Simulation summary

When cubic NbCo2Al intermetallic (Fm-3m) (on the lattice of NbIr2Al) is calculated with SCAN, the DOS near E_F (about ±0.2 eV) is 0.454 states/eV per atom, the ⟨v_F⟩ is 3.376 10⁵ m/s, the spin polarisation in the vicinity of the Fermi level is -23.07 % and the highest spin moment of any atom is 1.433 Bohr magnetons. Experiment gives unstrained NbCo2Al (Fm-3m) an ordered moment of 0.67 μB (for Co).